Simulation summary

Calculations on MoP (space group P-6m2) (+2.4% biaxial strain in the (0001) plane) with PET-MAD-S 1.6 (machine-learned potential) yield a total energy per atom referenced to zero strain of 17.67 meV atom⁻¹ and an average in-plane stress (tensile positive) of 8.064 GPa.
With MACE-MPA-0 (machine-learned potential), we obtain for La2Tl2Sb2O (space group Imm2, #44) (remark: without LO-TO splitting) a highest optical phonon frequency at Γ of 370 cm^-1.
Calculations on ScGe2SbTe5 (space group P3m1, #156) ((0001) in-plane biaxial strain of -3%) with rev-vdW-DF2 yield a volume of 28.1 A^3/atom.
Calculations on ZnCd2Se3 (space group I-4m2, #119) ((001) in-plane biaxial strain of -2%) with DFT-PBE yield a volume of 27.2 A^3/atom.
Calculations on ScAlN2 (space group Cm) (+3% uniaxial strain along [001]) with DFT-PBEsol yield an electron band mass of 1.30 mₑ.
With DFT (LDA), we obtain for Al2PSb (space group R-3m, #166) a formation energy of -0.19 eV per atom.
Calculations on L21 InMnNi2 with LDA (VWN) yield a density of electronic states g(E) within roughly 0.2 eV on either side of the Fermi level of 0.702 states/eV per atom, an average Fermi velocity of 4.550 10⁵ m/s, a spin polarization P close to the Fermi level of -32.97 % and a largest local spin magnetic moment μ_spin of 3.443 μ_B. In experiments on it, the ordered moment is 3.7 μB (for Mn, 15 K, XMCD).
Calculations on Sn2Pd2Eu (space group P4/nmm, #129) with SevenNet-0 (machine-learned potential) yield a formation energy of -0.74 eV per atom.